As measured, unstrained Ga0.5In0.5P (alloy, F-43m) has a band gap of 1.98 eV. HSE gives InGaP2 (space group P3m1) (-1.5% uniaxial strain along [1-100]) a calculated band gap of 1.46 eV.
r²SCAN predicts that Cs<sub>2</sub>ZnF<sub>5</sub> (space group P4/mmm) (+1% biaxial strain parallel to (001)) has a calculated band gap of 0.00 eV.
When unstrained CaZnOS (P63mc) is measured, the band gap is 4.27 eV (powder, diffuse reflectance). HSE gives CaZnOS (calcium zinc oxysulfide) (space group P6<sub>3</sub>mc) (+1.5% strain along [11-20], no Poisson relaxation) a calculated band gap of 3.96 eV.
HSE gives Ti<sub>4</sub>AlN<sub>2</sub>S (space group P-6m2) a calculated band gap of 0.00 eV.
GGA-PBEsol gives LaSc<sub>2</sub>NO<sub>2</sub> (space group P-3m1) a calculated band gap of 0.00 eV.
DD-PBE0 gives AuAgCl<sub>6</sub> (space group R-3) (-1.5% biaxial strain parallel to (0001)) (remark: doubtful: the step to a band edge, which was taken from another method's bands, may not hold here) a calculated band gap of 1.30 eV.
RS-DDH+SOC gives LaBiAl<sub>2</sub>O<sub>6</sub> (space group Imm2) (+1.5% uniaxial strain parallel to [100]) a calculated band gap of 4.72 eV.
HSE12 gives LuAlTa<sub>2</sub>O<sub>8</sub> (space group Imm2) (same cell size and shape as ScAlTa<sub>2</sub>O<sub>8</sub>) a calculated band gap of 4.96 eV.
HSE predicts that Sr<sub>4</sub>ZrPb<sub>3</sub>O<sub>12</sub> (space group P-1) has a calculated band gap of 2.29 eV.
AM05 predicts that ordered Sc<sub>0.25</sub>Ga<sub>0.25</sub>Al<sub>0.5</sub>N (space group P-42m) (-4.5% uniaxial strain parallel to [001]) has a calculated band gap of 2.98 eV.
HSE gives Ba<sub>2</sub>MgAl<sub>2</sub>O<sub>6</sub> (space group R-3m) a calculated band gap of 4.24 eV.
HSE predicts that SrVF<sub>6</sub> (space group R-3m) (+2% biaxial strain parallel to (11-20)) (remark: doubtful: the cells may differ in a second way, such as a distortion that only some of them made, so their differences needn't come from the stated change) has a calculated band gap of 3.31 eV.
Experimentally, GeTe2 (phase not stated) has an optical gap of 0.81 eV (film, annealed at 160 °C, partly crystallised, Tauc plot). DFT-LDA predicts that GeTe2 (space group Pbcn) has a calculated band gap of 0.00 eV.
sX-LDA predicts that K<sub>3</sub>InP<sub>2</sub> (space group Ibam) has a calculated band gap of 0.98 eV.
r2SCAN+D3(BJ)-ATM predicts that NaCuSe (space group Cmcm) has a calculated band gap of 1.76 eV.
As measured, unstrained Mn2CoGa (F-43m) has a band gap of 0 eV (metallic, no gap). HSE gives Mn<sub>2</sub>CoGa (space group F-43m) (+3.6% biaxial strain parallel to (001)) a calculated band gap of 0.00 eV.
HSE03 gives HfTiPt2W2 (space group Imm2) a calculated band gap of 0.00 eV.
DFT-LDA predicts that Lu<sub>6</sub>As<sub>2</sub>PSb<sub>3</sub> (space group C2/m) has a calculated band gap of 0.00 eV.
HSE gives PtRh<sub>3</sub> (space group Cmmm) (same cell size and shape as PtPd<sub>3</sub>) a calculated band gap of 0.00 eV.
HSE predicts that Y2TeSe (space group R3m) (+1.5% uniaxial strain along [11-20], other dimensions held) has a calculated band gap of 0.00 eV.
r2SCAN+D3(BJ)-ATM gives Cs3CuF6 (space group P-1) (at 4 GPa) a calculated band gap of 1.94 eV.
WC gives ordered CaMg<sub>2</sub>Te<sub>1.5</sub>S<sub>1.5</sub> (space group C2/m) a calculated band gap of 1.42 eV.
GGA-PBEsol gives Ga<sub>7</sub>P<sub>3</sub>As<sub>3</sub>Sb (space group R3m) (+1.2% uniaxial strain parallel to [0001]) a calculated band gap of 0.00 eV.
HSE predicts that AlBN<sub>2</sub> (space group Pm) (+2% strain along [100], no Poisson relaxation) has a calculated band gap of 2.75 eV.
r2SCAN+D3(BJ) gives Sn4TiS4Se6 (space group P3m1) (at 4 GPa) a calculated band gap of 0.27 eV.
SG4 gives HgHBr (space group P1) a calculated band gap of 1.72 eV.
Measurements on Cs2AgBiBr6 (double perovskite, Fm-3m) at ambient pressure find a band gap of 1.95 eV. HSE06@PBE predicts that Cs2AgBiBr6 (space group Fm-3m) (at 4 GPa) has a calculated band gap of 1.91 eV.
GGA-PBEsol predicts that MgHg<sub>2</sub>Se<sub>3</sub> (space group Cm) (remark: doubtful: it relaxed to a cell whose proportions differ from the given one's by over 8%) has a calculated band gap of 0.07 eV.
r2SCAN+SOC gives TiV2Ga3 (space group Cmmm) a calculated band gap of 0.00 eV.
r²SCAN gives Mo<sub>2</sub>RuRh<sub>3</sub>Si<sub>2</sub> (space group I4mm) (-0.8% uniaxial strain parallel to [110]) a calculated band gap of 0.00 eV.
HSE gives Zr4AlN3 (space group Pm-3m) a calculated band gap of 0.00 eV.
DFT-LDA predicts that Hf<sub>2</sub>AuNi (space group Amm2) has a calculated band gap of 0.00 eV.